Calculated properties

compound	symmetry	case	functional	remark	result	experimental value
TaRu8	I4/mmm	+1% [001] uniaxial strain	DFT (r2SCAN)	-	cell parameter a 8.127 angstrom; cell length c 3.853 angstrom; crystallographic density Dx 12.91 g cm⁻³; mean NN distance 2.644 angstrom; d_min(Ta–first shell) 2.743 angstrom; longest center-to-vertex distance in the Ta coordination polyhedron 2.766 angstrom	-
rock-salt LaN	Fm-3m	-	MS2	-	average volume per atom 18.3 Å3/atom	volume 18.50 Å³/atom (diffraction)
tin ditelluride	Fd-3m	-	rSCAN	-	density of states within about 0.4 eV of the Fermi energy 0.580 states/eV per atom	-
Sc3In3Sb2Se4	P-1	-	DFT (r2SCAN)	-	calculated band gap 0.00 eV	-
L12 titanium trialuminide	-	-3% [110] uniaxial strain	mBEEF	-	density of states within about 0.2 eV of the Fermi energy 0.537 states/eV per atom; mean Fermi velocity ⟨vF⟩ 5.317 10⁵ m/s; energy difference ΔE with respect to the unstrained lattice 10.76 meV per atom; σ_uniaxial (tensile > 0) -6.598 GPa	-
WRu6Ti5	Cmmm	-	r2SCAN+SOC	-	density of states within about 0.4 eV of the Fermi energy 0.659 states/eV per atom	-
Ba2IrCuO6	Fm-3m	-	DFT (PBEsol)	-	lowest zone-center optical phonon frequency (negative if imaginary) -240.2 cm⁻¹	-
selenium dioxide	Pmc21	-	HSE06+D3	doubtful: two programs disagree under rev-vdW-DF2	d_min(O–first shell) 1.617 angstrom	-
C10H6P4O4	Fmmm	-	rVV10	-	average volume per atom 13.8 Å3/atom	-
Rh3Pt4	Immm	8 GPa	MGGAC	-	calculated band gap 0.00 eV	-
bismuth arsenate	I41/amd	in the unit cell of BiTaO4	DFT (PBEsol)	-	calculated lowest direct band-gap energy E_dir 2.945 eV	-
La4Co3Zn	Pmm2	-	PET-OMat-S (machine-learned potential)	doubtful: it relaxed to a cell whose proportions differ from the given one's by over 8%	average volume per atom 23.7 Å3/atom	-
Sr4ZnCdSi4O2S12	P-4	+3% [100] uniaxial strain	DFT (r2SCAN)	doubtful	directionally averaged hole effective mass (harmonic mean) 1.489 mₑ	-
dibarium ferrite	P4/mmm	-	SCAN	not the ground state	net magnetic moment μ 1.05 μ_B/atom	-
KCrSe2	R-3m	-	hybrid DFT (HSE06)	-	calculated band gap 1.74 eV	-
NaCuSe	P63/mmc	-	hybrid DFT (HSE06)	-	formation enthalpy -0.79 eV/atom	-
Mg5TeSe4	Immm	+2% biaxial strain in the (100) plane	WC	-	calculated lowest direct band-gap energy E_dir 0.692 eV	-
Pb7S3SeTe3	R3m	-	SevenNet-0 (machine-learned potential)	-	average volume per atom 30.9 Å3/atom	-
PtAu2AgIn2	R3m	4.5 GPa	DFT (r2SCAN)	-	density of states within about 0.2 eV of the Fermi energy 0.353 states/eV per atom	-
Sc2RuPd	Fm-3m	-	DFT (r2SCAN)	-	incompressibility 140 GPa	-
LaPtGe	P63/mmc	-	MACE-MPA-0 (machine-learned potential)	-	average volume per atom 23.5 Å3/atom	-
B2AsSb	R3m	-	hybrid DFT (HSE06)	-	calculated lowest direct band-gap energy E_dir 1.893 eV	-
W2Mo2CrN5	P3m1	15 GPa	DFT (PBEsol)	-	average volume per atom 9.3 Å3/atom	-
Sc2TeN	P4/mmm	-	rSCAN	-	formation enthalpy -0.76 eV/atom	-